Calculations on Ga₂AlAsSb₂ (#156) (on the lattice of Ga2AlPSb2) with HSE06 yield a calculated smallest direct gap of 0.277 eV. With PBEsol, we obtain for ScRbO₂ (#166) a calculated smallest direct gap of 1.094 eV. Calculations on chalcopyrite CuInS₂ (#122) (+3% biaxial strain in the (001) plane) with N12-SX yield a calculated smallest direct gap of 1.245 eV, an energy relative to the unstrained cell of 8.212 meV/atom and a mean in-plane stress, positive in tension of 2.120 GPa. Experiment gives unstrained CuInS2 (chalcopyrite, I-42d) a band gap of 1.55 eV (direct). With LAK, we obtain for Rb₂InScS₄ (#164) a calculated smallest direct gap of 2.784 eV. Calculations on Li₂TiSe₃ (#44) with PBE0+SOC yield a calculated smallest direct gap of 3.380 eV. Calculations on MgZn2F6 (P-31m) (at 12 GPa) with mTASK yield a calculated smallest direct gap of 8.009 eV. Calculations on chalcopyrite AgInS₂ (#122) with LDA yield a calculated smallest direct gap of 0.319 eV. Experiment gives it a band gap of 1.9 eV (chalcopyrite, direct, at unspecified low temperature, electroreflectance). Calculations on YTeBr (#59) with GW (G₀W₀@HSE06) yield a calculated smallest direct gap of 2.767 eV. With revM11, we obtain for Mg₄VSbAs₆ (#8) (remark: doubtful) a calculated smallest direct gap of 5.543 eV. Calculations on 9R-BaSiO₃ with HSE06 yield a calculated smallest direct gap of 5.593 eV. With HSE06, we obtain for ScNbO₄ (#88) a calculated smallest direct gap of 5.235 eV. As measured, ScNbO4 (monoclinic wolframite-type, P2/c) has a band gap of 4.8 eV (powder, UV-vis diffuse reflectance). Calculations on YGaAl₃N₅ (#44) with HSE06 yield a calculated smallest direct gap of 3.285 eV. With HSE06+D3, we obtain for TeBr₃ (#8) (at 2 GPa) a calculated smallest direct gap of 2.948 eV. With PBE0, we obtain for ordered ZnSe₀.₅Te₀.₅ (#156) a calculated smallest direct gap of 2.123 eV. As measured, ZnSe0.5Te0.5 (alloy, F-43m) has a band gap of 2.12 eV. With HSE06, we obtain for MgZn₂O₃ (#119) (at 5 GPa) a calculated smallest direct gap of 3.267 eV. Experimentally, MgZn2O3 (alloy, P63mc) has a band gap of 3.99 eV (film, optical transmission). With PBEsol, we obtain for LaAgCdSb₂ (#156) (at 2 GPa) a calculated smallest direct gap of 0.654 eV. With HISS, we obtain for AgFe₂IO₆ (#146) a calculated smallest direct gap of 4.123 eV, an elastic constant C11 of 167.2 GPa, an elastic constant C12 of 101.2 GPa, an elastic constant C13 of 29.12 GPa, an elastic constant C33 of 92.14 GPa and an elastic constant C44 of -7.52 GPa. Calculations on ordered KCaP₀.₅As₀.₅ (#99) with HSE06 yield a calculated smallest direct gap of 2.334 eV. Calculations on BaSr3S4 (P4/mmm) with GW (G₀W₀@HSE06) yield a calculated smallest direct gap of 4.176 eV. Calculations on GaAl₃BP₅ (#160) (+2% biaxial strain in the (0001) plane, other dimensions held) with HSE06 yield a calculated smallest direct gap of 1.531 eV. With LDA, we obtain for PbSnO₃ (#148) (at 9 GPa) a calculated smallest direct gap of 2.562 eV. In experiments on PbSnO3 (Fd-3m) at ambient pressure, the band gap is 2.8 eV (powder, UV-vis diffuse reflectance). Calculations on Sr₃Al₂As₄ (#15) with PBEsol yield a calculated smallest direct gap of 1.098 eV. Calculations on GePb₂Te₃ (#164) with HSE06 yield a calculated smallest direct gap of 1.028 eV. Calculations on Cd3SnSe4 (I-42m) (on the lattice of Cd3ZnSe4) with WC yield a calculated smallest direct gap of 1.145 eV.